Simulation summary

Task: estimate the rVV10 result for Ga2CS [P-4m2, no. 115].
Answer: me* 0.28 m₀

Task: estimate the rVV10 result for SnPAs2 [R3m, no. 160].
Answer: compression modulus 36 GPa

Task: estimate the HSE06 hybrid DFT result for Sn2GeSi5 [P1].
Answer: total energy with respect to the Amm2-ordered phase 5.948 meV per atom

Q: What does r2SCAN meta-GGA give for Sb2Al3PAs4 [Imm2, no. 44]?
A: The density of states within about 0.2 eV of the Fermi energy is 0.338 states/eV per atom.

Q: What does DFT (PBEsol) give for the tantalum chromium aluminum carbide Ta2Cr2AlC3 [P63/mmc, no. 194]?
A: The V/N is 11.2 Å^3/atom.

Task: estimate the HSE06 hybrid DFT result for Pt2Al3 [P-3m1] (-1.2% uniaxial strain along [0001]).
Answer: V/N 15.8 Å^3/atom

Q: What does DFT-LDA give for the lead hafnium sulfide PbHfS3 [R3c, no. 161] (under biaxial strain of -0.8% in the (0001) plane)?
A: The theoretical direct gap Eg,dir is 1.239 eV.

Task: estimate the r2SCAN meta-GGA result for the cobalt iron silicide Co2FeSi [P42/mmc, no. 131].
Answer: density of states within about 0.4 eV of the Fermi energy 0.382 states/eV per atom, spin polarisation in the vicinity of the Fermi level -20.31 % and maximum local spin moment 3.124 μB
As measured, Co2FeSi (L2_1 full Heusler, Fm-3m) has an ordered moment of 2.6 μB (for Fe, 300 K, XMCD at L2).

Task: estimate the r2SCAN+rVV10 result for VHf3S4Te4 [P3m1, no. 156].
Answer: theoretical electronic band gap 0.00 eV

Q: What does HSE06 hybrid DFT give for intermetallic Mo5W4Al [P4/mmm, no. 123]?
A: The E_f is 0.00 eV atom⁻¹.

Task: estimate the DFT-LDA result for Zn2Hf2GeO8 [C2/m, no. 12].
Answer: me* 0.41 m₀

Q: What does B3LYP give for chalcopyrite zinc tin diphosphide [I-42d, no. 122] (under biaxial strain of +1% in the (001) plane)?
A: The theoretical direct gap Eg,dir is 1.832 eV and the optical transition energy (median) is 5.031 eV.
When unstrained ZnSnP2 (chalcopyrite, I-42d) is measured, the band gap is 1.64 eV (photoelectrochemical measurement).

Task: estimate the DFT-LDA result for a nanosheet of ordered Sn0.5Ge0.5Sb2Se4 (remark: doubtful).
Answer: work function φ 5.55 eV

Task: estimate the r2SCAN meta-GGA result for Mg5ZnSe3Te3 [P3m1, no. 156] (under biaxial strain of +0.75% in the (11-20) plane).
Answer: theoretical electronic band gap 2.19 eV

Task: estimate the r2SCAN+rVV10 result for molybdic anhydride [Cmcm, no. 63] (+1% [010] uniaxial strain).
Answer: unit-cell edge length a 3.749 Å, length of lattice vector b 14.10 Å, lattice parameter c 3.729 Å, density ρ 4.851 g cm⁻³, mean distance to the closest neighbouring atom 1.793 Å and shortest Mo nearest-neighbour distance 1.669 Å
Experimentally, unstrained MoO3 (Pnma) has a density of 4.7 g/cm³ (298 K).

Task: estimate the PET-OMat-S (machine-learned potential) result for intermetallic Nb4Sn3 [I4/mmm, no. 139].
Answer: G_Hill 62.59 GPa, Young's modulus (Voigt–Reuss–Hill average) 162.2 GPa, elastic stiffness c11 202.7 GPa, elastic stiffness c12 112.3 GPa, elastic stiffness c13 87.05 GPa and elastic stiffness c33 212.7 GPa

Task: estimate the DD-RSH-CAM result for HgBrI [Cmc21, no. 36] (under 4 GPa).
Answer: E_onset (α = 10 μm⁻¹) 3.134 eV, reflectance at 589 nm 21.04 %, real refractive index (589 nm) 2.695, extinction coefficient κ (λ = 589 nm) 0.000, real refractive index (193 nm) 2.525 and extinction coefficient κ (λ = 193 nm) 0.920

Q: What does HSE06 hybrid DFT give for the platinum nickel palladium selenide Pt2NiPdSe8 [P-1, no. 2] (remark: doubtful: it includes the strain energy of another functional's geometry)?
A: The E_f is -0.38 eV atom⁻¹.

Q: What does r2SCAN meta-GGA give for Al5InSb2As4 [P3m1]?
A: The V/N is 25.9 Å^3/atom.

Q: What does M06-HF give for BaCu2Se2 [Pnma]?
A: The theoretical direct gap Eg,dir is 6.889 eV.
When BaCu2Se2 (Pnma) is measured, the band gap is 1.63 eV (diffuse reflectance).

Q: What does HSEsol give for VZn5Ag2 [I4/mmm] (on the lattice of VAu5Ag2)?
A: The net magnetization is 0.23 μ_B/atom.

Task: estimate the DFT (PBEsol) result for intermetallic Co6AgCu [C2/m, no. 12] (remark: without LO-TO splitting).
Answer: highest optical phonon frequency at Γ 273 cm⁻¹

Q: What does HSE06 hybrid DFT give for ordered Zn2.5Cd0.5BPO7 [P1, no. 1]?
A: The theoretical electronic band gap is 4.96 eV.

Task: estimate the AM05 result for Sc2S2Te [Immm, no. 71] (under biaxial strain of +3% in the (001) plane).
Answer: me* 0.57 m₀

Q: What does rev-vdW-DF2 give for beta-divanadium pentoxide [P21/m, no. 11] (under biaxial strain of +2% in the (001) plane) (remark: doubtful)?
A: The me* is 1.14 m₀.

Task: estimate the ωB97X result for Ag2CuPO4 [P1, no. 1] (-1.6% [001] uniaxial strain).
Answer: theoretical electronic band gap 6.67 eV

Q: What does MACE-MPA-0 (machine-learned potential) give for Mn2Co3Si [P-3m1]?
A: The G_Hill is 106.3 GPa, the Young's modulus (Voigt–Reuss–Hill average) is 267.5 GPa, the elastic stiffness c11 is 370.1 GPa, the elastic stiffness c12 is 121.0 GPa, the elastic stiffness c13 is 78.13 GPa and the elastic stiffness c33 is 368.0 GPa.

Task: estimate the vdW-DF-C09 result for Pd5Ag2S [I4mm].
Answer: V/N 15.5 Å^3/atom

Task: estimate the SCAN result for ordered Ga0.125Al0.875As [Pmm2, no. 25] (remark: doubtful).
Answer: me* 0.34 m₀

Q: What does r2SCAN+D3(BJ)-ATM+SOC give for C4H6N2Te2Ge [Pmmn, no. 59] (under 3 GPa)?
A: The theoretical direct gap Eg,dir is 2.139 eV.

Q: What does r2SCAN meta-GGA give for the sodium thallium indium iodide Na2TlInI4 [Imma, no. 74]?
A: The V/N is 38.5 Å^3/atom.

Task: estimate the LAK result for CaYAg2Ga4 [Amm2] (-1.5% uniaxial strain along [100]).
Answer: density of states within about 0.2 eV of the Fermi energy 0.283 states/eV per atom